First-principles data

DFT-HSE06 predicts that Co2PdNi2 [I4/mmm] has a density of states within about 0.2 eV of the Fermi level of 0.446 states/eV per atom, a spin polarisation near the Fermi level of -48.71 % and a largest spin moment on one atom of 2.229 μB.
DFT-PBEsol gives the (001) surface of Ru2Si [C2/m] (5.4 Å film) a density of states within about 0.2 eV of the Fermi level of 1.099 states/eV per atom.
DFT-r2SCAN predicts that the point defect F_{O} in ClIOPb2 [C2/m] (1 in 6) has a computed widest gap near the Fermi level of 2.154 eV and a computed gap between filled and empty levels of 0.000 eV.
PET-MAD-S 1.6 (machine-learned potential) gives SSb3Se2 [P1] (remark: doubtful: it includes the strain energy of another functional's geometry) a formation energy of -0.09 eV per atom.
PET-OMat-S (machine-learned potential) predicts that a neutral Hg interstitial in CdHg6Te7 [P1] (28-atom cell, from the pure elements) has a formation energy of 1.16 eV.
HISS gives AlRu4Ti5 [P4/mmm] a computed band gap of 0.00 eV.
BLYP predicts that SSbSc4SeTe [P2/m] (remark: doubtful: it includes the strain energy of another functional's geometry) has a formation energy of -1.36 eV per atom.
DFT-r2SCAN predicts that the neutral point defect Mn_{W} in Mn4Ti5W [P4/mmm] (40-atom cell) (remark: doubtful: the cells may be in different spin or electronic states, so their differences needn't come from the stated change) has a density of states within about 0.4 eV of the Fermi level of 0.941 states/eV per atom and a net spin moment of the cell of 14.27 μB.
r²SCAN+D3(BJ)-ATM gives the AlLa2O6Ru(11-20) surface [R-3] (8.3 Å film) a net magnetic moment of 0.10 μB per atom.
DFT-PBEsol predicts that CuNi [I41/amd] has a formation energy of 0.04 eV per atom.
HISS gives the (100) surface of AgPS [Pnma] (17.7 Å film) an electron affinity of 4.13 eV.
mBEEF predicts that Cl substituting for O (site 3 of 3) in CaNb3O6 [Immm] (1 in 24) (remark: doubtful: it includes the strain energy of another functional's geometry) has a substitution energy of 4.58 eV.
DFT-PBEsol predicts that the neutral point defect V_{Ba} in As2BaLaPd2 [P-3m1] (24-atom cell) has a density of states within about 0.4 eV of the Fermi level of 0.655 states/eV per atom.
DFT-HSE06 predicts that the point defect N_{O} (next to 4 Ga) in CuGa5O8 [F-43m] (1 in 16) has a density of states within about 0.4 eV of the Fermi level of 0.067 states/eV per atom, a spin polarisation near the Fermi level of -31.10 %, a net spin moment of the cell of 1 μB and a largest spin moment on one atom of 0.772 μB.
PET-MAD-S 1.6 (machine-learned potential) predicts that the (100) surface of TaPd8 [I4/mmm] (16.5 Å film) has a surface energy of 1.90 J/m².
DFT-r2SCAN gives the ordered Mg0.5Cd0.5Te(010) surface [Cm] (9.2 Å film) an electron affinity of 3.39 eV.
DFT-HSE06 predicts that Co substituting for Pd in PdCuAl2 [Fm-3m] (1 in 8) has a substitution energy of 1.63 eV.
vdW-DF-cx gives the Al4PdSi(11-20) surface [R-3m] (8.5 Å film) (remark: doubtful) a density of states within about 0.2 eV of the Fermi level of 0.369 states/eV per atom.
DFT (LDA) predicts that a neutral Ca vacancy in Ca2NI [P63/mmc] (32-atom cell) has a computed widest gap near the Fermi level of 2.324 eV and a computed gap between filled and empty levels of 0.000 eV.
r²SCAN+rVV10 gives Ni3Sn [I4/mmm] a volume of 12.4 Å³ per atom. When Ni3Sn (Fm-3m) is measured, the volume is 13.37 Å³/atom (diffraction).
HISS gives the point defect Pb_{Sn} in K2O6SnTi [P4mm] (1 in 4) a net spin moment of the cell of 8 μB and a largest spin moment on one atom of 0.564 μB.
r²SCAN+D3(BJ) predicts that Pt substituting for Al in rhombohedral BiAlO3 [R3c] (1 in 8) has a substitution energy of 9.40 eV.
r²SCAN+SOC predicts that the Au2CaGa2Sr(11-20) surface [P-3m1] (6.8 Å film) (remark: doubtful: it includes the strain energy of another functional's geometry) has a surface energy of 1.04 J/m².
DFT-r2SCAN gives the (10-11) surface of trigonal BaSi2 [P-3m1] (11.6 Å film) a work function of 2.96 eV.
DFT-PBEsol predicts that the neutral point defect V_{N} (site 5 of 5) in ordered In0.8Al0.2N [Cm] (30-atom cell) has a computed widest gap near the Fermi level of 1.305 eV and a computed gap between filled and empty levels of 0.000 eV.
DFT-HSE06 gives the Al2CY6(111) surface [Fm-3m] (22.1 Å film) (remark: doubtful: it includes the strain energy of another functional's geometry) a surface energy of 1.04 J/m².
TASK predicts that the (0001) surface of NbNi3 [P63/mmc] (4.3 Å film) has a work function of 4.55 eV.
DFT-PBEsol predicts that a neutral Rh vacancy in YRhAuAg [Pmmm] (32-atom cell, from the pure elements) has a formation energy of 1.62 eV.
DFT-r2SCAN predicts that ordered Mo0.375W0.625N [C2/m] has a volume of 10.1 Å³ per atom.
DFT-r2SCAN gives V substituting for Nb (site 1 of 3) in Nb3MoAl2C2 [P3m1] (1 in 12) a density of states within about 0.4 eV of the Fermi level of 0.390 states/eV per atom.
DFT-HSE06 gives the BrHIn(010) surface [C2/m] (13.1 Å film) a computed band gap of 2.83 eV.
DFT-PBEsol predicts that the Mn5Nb4Zr(110) surface [P4/mmm] (6.5 Å film) has a surface energy of 2.71 J/m².